| Crystal | Space group | Case | experiment | Functional | Result |
|---|---|---|---|---|---|
| TbMnO3 | Cmcm | - | TbMnO3 (orthorhombic perovskite, Pnma): highest zone-centre phonon 644.4 cm⁻¹ (single crystal, 300 K, far-infrared reflectivity) | PBEsol, harmonic | lowest non-acoustic phonon frequency at Γ using the PBEsol functional (negative values denote imaginary modes) -80 cm-1; highest Γ-point phonon frequency without LO-TO splitting (PBEsol) 594 cm-1; lowest phonon frequency at cell-doubling q-points (PBEsol, negative if imaginary) -223 cm-1; GGA-PBEsol frequency of the leading phonon instability (negative, 0 if absent) -223 cm-1; PBEsol highest phonon frequency ω_max 595 cm-1 |
| SrYPt | Pnma | - | - | r2SCAN | width of the transparency window above the lowest plasmon 0.00 eV; bandwidth of hyperbolic dispersion 0.00 eV; chroma 19; CIE L* 76; CIE a* 0.00; yellowness (b*) 19 |
| HfWC2 | R-3m | - | - | r2SCAN | density ρ 14.25 g/cm^3; decomposition energy (negative if stable) 129 meV atom⁻¹; E_coh 7.89 eV/atom; density of states at the Fermi energy 0.26 per eV per atom |
| BeICl | Cmmm | temperature: 300, bands: hse06, carriers: holes, doping: 19 | - | AMSET (r2SCAN's bands fitted to HSE06's, with spin-orbit coupling) | AMSET hole drift mobility at room temperature 23 cm²/(V s); AMSET-calculated p-type mobility at room temperature along the axis with the second-highest mobility 19 cm²/(V s); polar optical phonon (POP) fraction of intrinsic hole scattering at room temperature 60 %; intrinsic hole–polar-phonon scattering rate at room temperature 32.8 per ps; AMSET-calculated mobility at room temperature for a hole concentration of 10¹⁹ cm⁻³ 8 cm²/(V s); AMSET-predicted p-type electrical conductivity at a carrier density of 10¹⁹ cm⁻³ and T = 300 K 13 S/cm |
| ordered Sn0.5Si0.5O2 | I4_1/amd | - | - | HSE06 | calculated direct band gap 4.33 eV; density ρ 5.54 g/cm^3; decomposition energy (negative if stable) 176 meV atom⁻¹ |
| Co3AlO6 | C2/m | - | - | r2SCAN, of the electrons alone, at long wavelengths | refractive index n 2.521; optical birefringence 0.612 |
| Pd4As | P-42_1c | - | - | r2SCAN | formation enthalpy -0.30 eV/atom |
| inverse Heusler Fe2RuSi | - | - | - | r2SCAN | formation enthalpy -0.32 eV/atom |
| antiperovskite Lu3InN | - | - | - | r2SCAN | room-temperature resistivity 22.9 μΩ-cm |
| Sr2BN2(N3) | C2/m | - | - | HSE06 | volume 18.3 Å³ per atom |
| CaInAlS4 | I-4 | - | - | r2SCAN | density ρ 3.09 g/cm^3 |
| LiInHfBr6 | R3 | gap: HSE06, wavelength: 589, thickness: 500 | - | r2SCAN with independent particles and HSE06's gap, at 589 nm | refractive index n at 589 nm (below the direct band gap) 2.10; optical birefringence at λ = 589 nm (provided ħω is below the direct bandgap) 0.128 |
| Sc2AlSi2 | Immm | - | - | PBEsol | volume 17.2 Å³ per atom |
| Rb2SiAs2F12 | R-3 | - | - | r2SCAN | total magnetic moment per atom 0.00 μB/atom |
| YAcBr6 | P-6 | - | - | r2SCAN | r2SCAN high-frequency relative permittivity 4.02 |
| WTeBr4 | I4 | - | - | r2SCAN+D4 | E_nonpolar − E_polar 160.6 meV atom⁻¹ |